First-principles data

PtS₂ (platinum disulfide) in P3̄m1, 2D sheet, N = 3 layers
functional: DFT (PBE)
calculated energy band gap: 0.58 eV
lab value: PtS2 (P-3m1): optical gap 1.6 eV (nanostructure, 1 layer)

ordered W₀.₅Mo₀.₅O₃ in Pm, 2D sheet, N = 2 layers
functional: HSE06@PBE
calculated energy band gap: 2.23 eV

Ge9Sn2Si in Cm
functional: DFT-LDA
near-Fermi-level density of states (DOS, window half-width ≈ 0.4 eV): 0.056 states/eV per atom
E_mix (ref. Ge₃Si and Ge₃Sn, both R3m): -1.311 meV per atom

Mg₃Cd₂ZnO₆ in C2/m
functional: MACE-MPA-0 (machine-learned potential)
E_form: -1.99 eV atom⁻¹